First-principles data

compound	space group	case	measured	functional	remark	calculated energy gap [eV]
MgI2 (magnesium iodide)	R-3m, #166	-	-	GW (G₀W₀@PBEsol)	-	4.8
Fe4C	P-43m	-	-	DFT (PBE)	-	0.0
In2Ga2S3Se	P3m1, #156	-	-	HSE06@PBE	-	1.6
Ba2ScTaO6	P4/mmm	-	Ba2ScTaO6 (Fm-3m): band gap 4.66 eV (powder, diffuse reflectance)	GW (G₀W₀@PBEsol)	-	2.6
SnSSe	C2/m, #12	+2% uniaxial strain along [010], other dimensions held	SnSSe (alloy, P-3m1): band gap 1.59 eV (nanostructure, diffuse reflectance)	GW (G₀W₀@PBEsol)	-	1.1
Ge2SbBiS5	P3m1, #156	-	-	hybrid DFT (HSE06)	-	0.9
wurtzite SiGe	P6_3mc, #186	-4.5% uniaxial strain along [11-20]	Si0.5Ge0.5 (alloy, amorphous): optical gap 1.45 eV (film, hydrogenated a-Si,Ge:H, about 50 at.% Ge, glow discharge, Tauc plot)	GFN1-xTB (tight binding)	doubtful: the gap is so narrow that the bands may be crossed or inverted	0.1
Ge3Hf3N8	P-6, #174	-	-	HSE06@PBE	-	2.9